Simulation summary

DFT-PBEsol predicts that monoclinic CoNi₃Al₂ (space group P2/m) has an average volume per atom of 11.2 Å3/atom. In experiments on unstrained Pd (Fm-3m), the volume is 14.71 Å³/atom (diffraction). rMS-RPBEl predicts that Pd (space group Fm-3m) (-0.75% biaxial strain in the (111) plane) has an average volume per atom of 14.7 Å3/atom. CHGNet 0.3.0 (machine-learned potential) gives rhombohedral MnRu₂Sn (space group R3̄m) an average volume per atom of 15.2 Å3/atom. DFT (LDA) gives TiAuZnAl (space group Pmmm) an average volume per atom of 14.8 Å3/atom.